PET-OMat-S+D3(BJ) (machine-learned potential) run on CuIn2SbSe2 (space group I-4m2) (remark: without LO-TO splitting) finished: highest zone-center phonon frequency = 198 cm⁻¹
r²SCAN+D3(BJ) run on WMo2S2Se4 (space group Cm) (remark: without LO-TO splitting) finished: highest zone-center phonon frequency = 414 cm⁻¹
r2SCAN meta-GGA run on WRuCoNi (space group Pmmm), biaxial ε_∥ = +1%, (001) plane (remark: without LO-TO splitting) finished: highest zone-center phonon frequency = 265 cm⁻¹
r2SCAN meta-GGA run on SrGaPO (space group P3m1) (remark: without LO-TO splitting) finished: highest zone-center phonon frequency = 572 cm⁻¹
GGA-PBEsol run on ZrNbAs (space group I4/mmm) (remark: without LO-TO splitting) finished: highest zone-center phonon frequency = 283 cm⁻¹
PET-OMat-S (machine-learned potential) run on BaV2P2 (space group I4/mmm) (remark: without LO-TO splitting) finished: highest zone-center phonon frequency = 370 cm⁻¹
GGA-PBEsol run on NiAgGaAl (space group F-43m) (remark: without LO-TO splitting) finished: highest zone-center phonon frequency = 248 cm⁻¹
GGA-PBEsol run on HfTaW2C4 (space group Cmmm) (remark: without LO-TO splitting) finished: highest zone-center phonon frequency = 738 cm⁻¹
r2SCAN meta-GGA run on CsSrTlI6 (space group P312) (remark: without LO-TO splitting) finished: highest zone-center phonon frequency = 130 cm⁻¹
LDA+U run on Rb3CuI2 (space group Immm) (remark: without LO-TO splitting) finished: highest zone-center phonon frequency = 96 cm⁻¹
HSE06 hybrid DFT run on ZnGa7 (space group Fm-3m) (remark: without LO-TO splitting) finished: highest zone-center phonon frequency = 161 cm⁻¹
r2SCAN meta-GGA run on RhAsTe (space group P213) (remark: without LO-TO splitting) finished: highest zone-center phonon frequency = 245 cm⁻¹
PET-MAD-S 1.6 (machine-learned potential) run on Na3HgF6 (space group R3) (remark: without LO-TO splitting) finished: highest zone-center phonon frequency = 434 cm⁻¹
HSE06+D3(BJ) run on SbN2F5 (space group Immm) (remark: without LO-TO splitting) finished: highest zone-center phonon frequency = 2481 cm⁻¹
r²SCAN+D3(BJ) run on SnPt2Se6 (space group P-3m1), biaxial ε_∥ = +1.5%, (0001) plane (remark: without LO-TO splitting) finished: highest zone-center phonon frequency = 253 cm⁻¹
MACE-MPA-0+D3(BJ) (machine-learned potential) run on K3ScBr6 (space group C2/m) (remark: without LO-TO splitting) finished: highest zone-center phonon frequency = 231 cm⁻¹
r²SCAN+D3(BJ) run on SiH3Br (space group Cmc21) (remark: without LO-TO splitting) finished: highest zone-center phonon frequency = 2292 cm⁻¹
HISS run on chalcopyrite AgFeSe2 (remark: without LO-TO splitting) finished: highest zone-center phonon frequency = 261 cm⁻¹
r2SCAN meta-GGA run on BaSbO3 (space group R-3), biaxial ε_∥ = -0.75%, (11-20) plane (remark: without LO-TO splitting) finished: highest zone-center phonon frequency = 612 cm⁻¹ [expt.: unstrained BaSbO3 (breathing-distorted cubic perovskite, Fm-3m): highest zone-centre phonon = 672 cm⁻¹ (powder, Raman scattering)]
BLYP run on Nb2GaP (space group R-3m) (remark: without LO-TO splitting) finished: highest zone-center phonon frequency = 380 cm⁻¹
r2SCAN meta-GGA run on K2TlVSe4 (space group I-42m), uniaxial strain ε = +1% along [001] (remark: without LO-TO splitting) finished: highest zone-center phonon frequency = 373 cm⁻¹
SevenNet-l3i5 (machine-learned potential) run on K2TlAsBr6 (space group R3) (remark: without LO-TO splitting) finished: highest zone-center phonon frequency = 150 cm⁻¹
GGA-PBEsol run on barium selenate (BaSeO4) (space group I41/amd) (remark: without LO-TO splitting) finished: highest zone-center phonon frequency = 839 cm⁻¹
PET-OMat-S (machine-learned potential) run on KLiGeCl6 (space group F-43m) (remark: without LO-TO splitting) finished: highest zone-center phonon frequency = 304 cm⁻¹